First-principles data

CsHSO4 (cesium hydrogen sulfate) (space group No. 4) / r2SCAN / volume 16 A^3/atom [observed: CsHSO4 (P21/c): volume 16.35 Å³/atom (diffraction)]
Mn2BeO4 (space group No. 141) / r²SCAN+U / calculated Eg (direct) 1.87 eV
ArTl2PdF6 (space group I4/mmm) / r2SCAN / volume 20 A^3/atom
Cs2V2Br5F (space group Amm2) / r²SCAN+U / volume 31 A^3/atom
Cr4Sb3AsO16 (space group No. 71) / HSE06 / redshift of the HSE06 gap Eg upon FM alignment of the moments 0.77 eV / Eg (HSE06, FM) 2.36 eV
YBaAgSe3 (space group No. 63) / r2SCAN / magnetic moment per atom 0.0 μB/atom
MnCoLu4O8 (space group No. 10) / r²SCAN+U (remark: the magnetic order is undecided) / largest atom-resolved magnetic moment 4.20 μB / magnetization 0.00 T / E(lowest non-FM order) − E(FM) -2.7 meV per magnetic atom
LiIrCdH6 (space group F-43m) / HSE06 / calculated Eg (direct) 5.21 eV
InGdSr2S4 (space group No. 139) / PBE / mass density 4.45 g/cm^3 / energy relative to the most stable decomposition products 76 meV/atom / cohesive energy (E_coh) 4.42 eV atom⁻¹ / electronic DOS g(EF) 0.44 per eV per atom
Li2BaSiSe4 (space group I-42m) / r²SCAN+rVV10 / ΔHf -1.4 eV atom⁻¹
RuCr2P (space group No. 121) / PBE / calculated bandgap 0.0 eV
Y2O2(CN2) (space group P-3m1) / r²SCAN+rVV10 / volume 14 A^3/atom